1. Ca5Rh6Sb6 (Im-3m): PBEsol, at 300 K with vibrations volume at 300 K with vibrations by PBEsol 21.19 Å³ per atom
2. CuAl2SiP3Se (Pmn21): r²SCAN net moment 0.0 μB per atom
3. NbAs (P42mc): PBEsol density 8.13 g/cm³, states at Fermi level 0.03 per eV per atom [observed: NbAs (tetragonal, I41md): density 7.93 g/cm³]
4. Ra2Pd2Ag (Immm): r2SCAN+rVV10 volume 28 Å³ per atom
5. Cd8Te7Cl2 (Cm): r2SCAN+rVV10 energy of formation -0.6 eV per atom
6. CaIn2Te (I4/mmm): r2SCAN+rVV10 volume 31 Å³ per atom
7. LaPtSi (I41md): r2SCAN+rVV10 density 9.11 g/cm³, energy above competing phases -57 meV/atom, cohesive energy 6.29 eV/atom, states at Fermi level 0.62 per eV per atom
8. V2Re2FeSi (Cmmm): r²SCAN density 11.95 g/cm³, energy above competing phases 77 meV/atom, cohesive energy 5.96 eV/atom, states at Fermi level 0.39 per eV per atom
9. Ni2Al (P-3m1): r²SCAN energy of formation -0.4 eV per atom
10. Ir2GaGe (Fm-3m): PBEsol calculated band gap 0.0 eV
11. P2TeO7 (P21/c): r2SCAN+rVV10 volume 13 Å³ per atom
12. RhCuGaAl (Cmme): PBEsol phonon-limited resistivity at 300 K along the best direction 15.06 μΩ cm, ratio of the highest to the lowest resistivity by direction 1.43, phonon-limited resistivity at 77 K by Ziman's formula 2.22 μΩ cm, rise of the phonon-limited resistivity with temperature at 300 K 0.38 % per K, Drude lifetime of the electrons at 300 K 48.1 fs, plasma energy in PBEsol 2.45 eV
13. Sc3Ir2Si3 (Cmcm): r²SCAN root-mean-square Fermi velocity 2.85 10⁵ m/s
14. Cu6AlSn (Pmm2): r²SCAN volume 13 Å³ per atom
15. AcTc4Sn2 (Cmmm): r²SCAN volume 21 Å³ per atom
16. CaPtAs (P-6m2): r²SCAN net moment 0.0 μB per atom
17. SbSI (Pnma): a calculation of effective masses (r2SCAN on HSE06+D3's structure, without spin-orbit coupling) mean hole mass 0.79 mₑ, density-of-states mass of the electrons 1.20 mₑ, electron mass in the lightest direction in r2SCAN 0.22 mₑ, electron mass in the heaviest direction 1.80 mₑ, electrons' distance to the next band at their edge 0.08 eV, density-of-states mass of the holes 2.86 mₑ
18. Ca3GeSe4 (Pmn21): r2SCAN+rVV10, averaged at 300 K mean hole mass 0.51 mₑ
19. Hf2Mo3Zn (R-3m): isotropic Eliashberg theory in r2SCAN superconducting temperature by isotropic Eliashberg theory 7.6 K
20. NbOBr2 (C2): r2SCAN+rVV10 with independent particles and HSE06's gap, at long wavelengths long-wave birefringence by independent particles 0.405, long-wave refractive index by independent particles 2.38
21. Ag2SrSiTe4 (I222): r²SCAN volume 31 Å³ per atom
22. L21 Rh2CuSn: r²SCAN bulk modulus 200 GPa
23. Tb2ZnTl3 (P3m1): r²SCAN volume 25 Å³ per atom
24. TbAgPo2 (P212121): r²SCAN (remark: 4f moments left out) net moment 0.0 μB per atom
25. TlInSe2 (Fd-3m): r2SCAN, of the electrons alone, at long wavelengths birefringence 0.000, refractive index 3.850 [observed: TlInSe2 (I4/mcm): refractive index 3.26 (at 1150 nm, along c, Sellmeier fit to earlier ellipsometry data)]
26. GaTeI (Pnnm): r2SCAN+D4 energy of formation -0.5 eV per atom
27. AsSeI (P21/c): r²SCAN electronic permittivity 8.76
28. BiSnTe (P4/nmm): r2SCAN+rVV10 share of sunlight that a flat surface absorbs 22 %, plasmonic quality −ε1/ε2 at 250 nm 1.38, ratio of the second-greatest to the greatest of the three principal plasma energies 0.64
29. Cu3NbPdTe4 (P-43m): r²SCAN energy of formation -0.2 eV per atom
30. Lu2O2IBr (R-3m): rev-vdW-DF2 volume 21 Å³ per atom
31. Ho2Zr2O7 (Fd-3m): r²SCAN static permittivity 45
32. CsKPdAs2 (Cmcm), temperature: 300: Boltzmann equation in PET-OMAD, on a structure that the potential relaxed and DFT didn't share of the lattice thermal conductivity that is tunnelling between modes at 300 K by the Boltzmann equation in a learned potential 14 %, share of the heat-carrying phonons' scattering that is by four-phonon collisions at 300 K by the Boltzmann equation in a learned potential 16 %, free path beyond which half of the heat is carried at 300 K by the Boltzmann equation in a learned potential 9.3 nm